Computed values

Experimentally, Cs2SnI6 (Fm-3m) has an ionisation energy of 5.94 eV (powder, 300 K, UPS). At the HSE06+D3(BJ) level, the Cs$_2$SnI$_6$(111) surface [Fm$\bar{3}$m, No. 225] (d$_{slab}$ = 20.0 Å) shows a VBM depth below vacuum of 6.27 eV.